DFT results

Crystal & Space group & Case & Method & Remark & Result & measured \\
\hline
LaCuOS & P4/nmm, tetragonal & - & r²SCAN0 & - & calculated E$_{gap}$ 3.92 eV & band gap = 3.14 eV (tetragonal layered LaCuOS-type, powder, optical absorption edge) \\
barium nickel tungsten oxide Ba$_2$NiWO$_6$ & Fm$\bar{3}$m, cubic & - & MS2 & - & spin magnetic moment of Ni 1.66 Bohr magnetons & ordered moment = 2.3 μB (perovskite, for Ni, neutron diffraction) \\
molybdenum antimonide Mo$_3$Sb$_7$ & Im$\bar{3}$m, cubic & - & LAK & - & spin magnetic moment of Mo 0.50 Bohr magnetons & - \\
magnetoplumbite-type SrFe$_{12}$O$_{19}$ & - & - & PBE+U & the highest polar mode's & TO phonon wavenumber at the Brillouin zone centre 643 cm^-1 & - \\
gadolinium arsenide GdAs & Fm$\bar{3}$m, cubic & - & GGA-PBEsol & - & enthalpy of formation -1.55 eV per atom & formation enthalpy = -74.4 kcal/mol (NaCl structure) \\
KCu3S2 & C2/m & - & B3LYP & it relaxed far from the starting structure & calculated minimum direct energy gap 2.10 eV & band gap = 1.46 eV (powder, UV-vis absorption) \\
gahnite (ZnAl$_2$O$_4$) & - & using r2SCAN+D4 cell and atomic positions & r²SCAN & of the electrons alone, at long wavelengths & refractive index 1.79; Δn 0.000 & refractive index = 1.82 (gahnite, at 589 nm, natural mineral) \\
rocksalt HfN & - & - & LAK & - & longitudinal wave velocity v$_l$ 6.04 km s⁻¹; transverse sound velocity 3.44 km s⁻¹; Θ$_D$ 494 K & Debye temperature = 291 K (NaCl type, 298 K, diffraction, X-ray Debye-Waller factors) \\